Computed values

At the DFT (LDA) level, orthorhombic BaMg14Ga [Amm2] shows a volume of 23 Å³ per atom.
At the PET-OMat-S (machine-learned potential) level, trigonal TaSi4C5 [P3m1] shows an elastic constant C44 of 82.23 GPa, a Poisson's ratio (Hill average) of 0.247, a longitudinal speed of sound in a polycrystal of 8.299 km/s, a transverse speed of sound in a polycrystal of 4.810 km/s and an elastic Debye temperature of 709.4 K.
According to PET-MAD-S 1.6 (machine-learned potential), orthorhombic ZrAlB4 [Pmmm] has a formation energy of -0.5 eV per atom.
According to TPSS, orthorhombic BaPbZr2O6 [Amm2] has a calculated band gap of 3.4 eV.
At the GFN1-xTB (tight binding) level, RuO2 [P42/mnm] shows a volume of 11 Å³ per atom. As measured, it has a volume of 10.46 Å³/atom (diffraction).
At the DFT-PBEsol level, monoclinic ordered MgS0.8Se0.2 [Cm] shows an electron effective mass of 0.24 electron masses.
According to DFT-PBE, orthorhombic Tb3CoPd2Al3 [Imm2] has a formation energy of -0.7 eV per atom.
At the PET-OMAD-S (machine-learned potential) level, monoclinic Hg6TeS2Se3 [C2] shows a volume of 28 Å³ per atom.
According to PBE+D3(BJ), HgZnS2 [P3m1] has a volume of 23 Å³ per atom.
According to DFT-PBEsol, monoclinic Ti8CN3 [P2/m] (at a pressure of 3 GPa) has a density of states within about 0.4 eV of the Fermi level of 0.530 states/eV per atom.
According to PBE+rVV10L, orthorhombic In3AsSb2 [Imm2] ((001) biaxial strain, ε = +2.25%) has an energy relative to the unstrained cell of 5.566 meV/atom and a mean in-plane stress, positive in tension of 1.166 GPa.
According to PET-MAD-S 1.6+D3(BJ) (machine-learned potential), tetragonal ordered InP0.5As0.5 [P-4m2] ((110) biaxial strain, ε = +1.6%) (remark: without LO-TO splitting) has a highest zone-center phonon of 294 cm⁻¹.